Be3Hg2ZnSe6 in #156
functional: LC-ωPBE
computed smallest direct gap: 5.641 eV

gamma-P3N5 in #44, uniaxial strain ε = -2% along [100]
functional: PET-MAD-S 1.6 (machine-learned potential)
volume: 9.2 Å³/atom
lab value: unstrained P3N5 (Imm2): volume = 9.25 Å³/atom (diffraction)

GaAl3N3As in P3m1
functional: HSE06
density of states within about 0.2 eV of the Fermi level: 0.089 states/eV per atom

FrCsAgGaCl6 in F-43m
functional: r2SCAN
remark: doubtful
hole mass (harmonic mean over directions): 0.764 m_e

RuPt3Ni2 in P3m1, on the lattice of RuCo3Ni2
functional: HSE06
density of states within about 0.2 eV of the Fermi level: 0.472 states/eV per atom
spin polarisation near the Fermi level: -9.41 %
largest spin moment on one atom: 1.228 μB

Ca3MgN in #221
functional: r2SCAN
density: 2.107 g/cm³
mean distance to the nearest neighbour: 2.707 Å
lattice constant a: 4.999 Å
mean distance from the Ca site to its 2 nearest neighbours: 2.500 Å

Ag3TaSe2Te2 in Cmm2
functional: PBEsol
volume: 29.8 Å³/atom

Sn3TeSe5 in #146, biaxial ε∥ = +1.5%, (0001) plane
functional: r²SCAN+rVV10
energy relative to the unstrained cell: 4.420 meV/atom
mean in-plane stress, positive in tension: 1.676 GPa

WPd3 in #69
functional: PBEsol
volume: 14.5 Å³/atom

Tl3VO4 in #44, uniaxial strain ε = -0.75% along [100]
functional: evGW@r²SCAN
computed smallest direct gap: 4.409 eV

ScIn2N3 in #156
functional: PBEsol
bulk modulus: 139 GPa

Mg2SiO4 in Cmc21
functional: r2SCAN
formation energy: -2.87 eV/atom
lab value: Mg2SiO4 (forsterite, Pnma): formation enthalpy = -2174.4 kJ/mol (298 K, assessed for consistency with phase equilibria)

MgSn4Se5 in #166
functional: PBEsol
density of states within about 0.2 eV of the Fermi level: 0.038 states/eV per atom
shear modulus (Hill average): 29.06 GPa
Young's modulus (Hill average): 74.52 GPa
elastic constant C11: 91.49 GPa
elastic constant C12: 32.96 GPa
elastic constant C13: 45.49 GPa

NiSnF6 in #148
functional: HSEsol
largest spin moment on one atom: 1.803 μB

Pt4Sb in #87
functional: LAK
density of states within about 0.2 eV of the Fermi level: 0.684 states/eV per atom

V3Mn in #123
functional: LDA
remark: without LO-TO splitting
highest zone-center phonon: 343 cm-1

Ti4NiCu in #123
functional: HSE06
remark: doubtful: it includes the strain energy of another functional's geometry
formation energy: -0.18 eV/atom

ZnTl2SiP4 in I-42m
functional: r2SCAN
lowest optical phonon at the zone centre (negative if imaginary): 56.80 cm⁻¹

ordered AlAs0.25Sb0.75 in #156, uniaxial strain ε = +1.5% along [0001]
functional: r2SCAN
volume: 28.1 Å³/atom

rutile SnO2, biaxial ε∥ = +1.5%, (100) plane
functional: HSE06
lattice constant c: 3.236 Å
density: 6.868 g/cm³
mean distance to the nearest neighbour: 2.059 Å
shortest distance from O to its first shell of neighbours: 2.059 Å
longest distance from O to its first shell of neighbours: 2.074 Å
strain normal to the (100) plane: -1.890 %
lab value: unstrained SnO2 (cassiterite, P42/mnm): density = 7 g/cm³ (synthetic); unstrained SnO2 (rutile, P42/mnm): a = 4.7, c = 3.2 Å

BaLaTe2 in #166, biaxial ε∥ = +2%, (0001) plane
functional: HSE06
volume: 38.5 Å³/atom

BeZnI2Br2 in #5
functional: SevenNet-l3i5+D3(BJ) (machine-learned potential)
volume: 31.1 Å³/atom

CoMn3B2 in #42
functional: r2SCAN
density of states within about 0.2 eV of the Fermi level: 0.520 states/eV per atom
spin polarisation near the Fermi level: -2.06 %
largest spin moment on one atom: 2.691 μB

ZrPd in P4/nmm, on the lattice of TaPd
functional: PET-OMat-S (machine-learned potential)
lowest optical phonon at the zone centre (negative if imaginary): 128.8 cm⁻¹